Computed values

Within PBEsol+U, orthorhombic Ti₃GeO₈ [Cmmm, orthorhombic] is found to have a calculated band-gap energy of 1.73 eV.

Within TPSS, PbSiGe2 [P3m1] (at 3 GPa) is found to have a calculated band-gap energy of 0.00 eV.

rhombohedral GaInN₂ [R3̄m, rhombohedral] was studied in r2SCAN+rVV10, where its calculated band-gap energy equals 1.06 eV. In the lab, In0.5Ga0.5N (alloy, wurtzite, P63mc) shows a band gap of 1.75 eV (film, 295 K, optical absorption).

Within GGA-PBE, a nanosheet of Bi₄SeTe₅ (+2% uniaxial strain along the shortest lattice vector) is found to have a calculated band-gap energy of 0.86 eV.